DFT results

[vdW-DF-C09] rutile HfO2 (P42/mnm), (001) surface, 9.7 Å film: ionization energy = 5.9 eV
[RPBE] potassium bismuth sulfide (R3̄m), (112̄0) surface plane, film thickness 10.2 Å: ionization energy = 4.2 eV
[r2SCAN] LaYO3 (C2/m), (001) surface, 22.9 Å film: ionization energy = 5.2 eV
[r²SCAN+D3(BJ)] ordered Hf₀.₅Zr₀.₅S₂ (C2/m), atomically thin sheet, thickness of 3 layers: ionization energy = 6.7 eV
[HSE06@PBE] calcium fluoride (Pmc2₁), (010) surface plane, film thickness 8.3 Å: ionization energy = 9.7 eV; vs measured: CaF2 (Fm-3m): ionisation energy = 11.96 eV (printed as work function, counted from valence band top)
[r2SCAN] Al5P2As3 (R3m), (11-20) surface, 4.0 Å film: ionization energy = 6.1 eV
[PBEsol] HfSSe, neutral Se on the S site (site 1 of 3) in a sheet, supercell of 27 atoms: ionization energy = 5.6 eV
[r²SCAN+D4] ordered In₀.₅Ga₀.₅S (R3m), atomically thin sheet, thickness of 4 layers (remark: doubtful): ionization energy = 6.5 eV
[optB88-vdW] B₂NP (R3m), (112̄0) surface plane, film thickness 5.8 Å: ionization energy = 5.6 eV
[PBEsol] ilmenite-type ZnTiO3 (R-3), (11-20) surface, 10.1 Å film: ionization energy = 7.0 eV
[PBEsol+U] copper tungsten sulfide, atomically thin sheet: ionization energy = 6.0 eV
[HSE06@PBE] MoSSe (P-3m1), sheet, 2 layers: ionization energy = 4.8 eV
[PBE] sodium niobate, slab cut parallel to the (101̄1) plane, roughly 9 angstroms thick: ionization energy = 6.4 eV
[PBE] ordered ZnS₀.₇₅Se₀.₂₅ (Cm), (010) surface plane, film thickness 7.8 Å: ionization energy = 6.0 eV
[PBE] bismuth antimonide (R3m), (112̄0) surface plane, film thickness 6.7 Å: ionization energy = 4.4 eV
[r2SCAN] ThCr2Si2-type BaRu2As2 (I4/mmm), (101) surface, 4.0 Å film: ionization energy = 4.3 eV
[PBEsol] β-Ge3N4 (P63/m), (0001) surface, 4.6 Å film: ionization energy = 6.1 eV
[LDA] BiSbI₆ (P312), atomically thin sheet, thickness 1 layer: ionization energy = 6.5 eV
[PBEsol] YAl4N5 (C2/m), (100) surface, 8.7 Å film: ionization energy = 4.8 eV
[r2SCAN] CsBaI₃ (Pnma), (010) surface plane, film thickness 7.9 Å: ionization energy = 5.7 eV
[HSE06@PBE] ordered MoSe₀.₂₅S₀.₇₅Te, atomically thin sheet (remark: doubtful): ionization energy = 6.0 eV
[rVV10] alpha-germanium monosulfide, atomically thin sheet, thickness of 2 layers: ionization energy = 5.1 eV; vs measured: GeS (orthorhombic (GeS-type, Pnma)): ionisation energy = 5.7 eV (photoemission)
[PBEsol] Ruddlesden-Popper barium orthoplumbate, (001) surface plane, film thickness 20.1 Å: ionization energy = 4.1 eV
[RPBE] MgZnSe2 (R3m), (11-20) surface, 8.2 Å film: ionization energy = 5.9 eV
[PBEsol] zinc-blende hafnium carbide, (110) surface plane, film thickness 3.6 Å: ionization energy = 3.8 eV
[HSEsol] In₃PAs₂ (C222₁), (110) surface plane, film thickness 5.7 Å: ionization energy = 5.1 eV
[HSE06@PBE] 4H-silicon carbide, (101̄0) surface plane, H-capped slab of thickness 5.3 Å: ionization energy = 5.7 eV
[PBE] ordered Ba₀.₅Sr₀.₅O, slab cut parallel to the (112̄0) plane, t_film ≈ 8 Å, surface ∥ parent {110}_cubic, outermost Ba → Ca: ionization energy = 3.4 eV
[PBE] w-BN (P63mc), (10-10) surface, 15.5 Å film: ionization energy = 6.4 eV
[PBEsol] MgCd2Te3 (Imm2), (010) surface, 6.9 Å film: ionization energy = 5.6 eV
[r2SCAN] InSb₃Se₃Te₃, atomically thin sheet (remark: doubtful): ionization energy = 5.4 eV
[PBE] ordered AlP₀.₂₅As₀.₂₅Sb₀.₅ (R3m), (112̄0) surface plane, film thickness 8.4 Å: ionization energy = 5.1 eV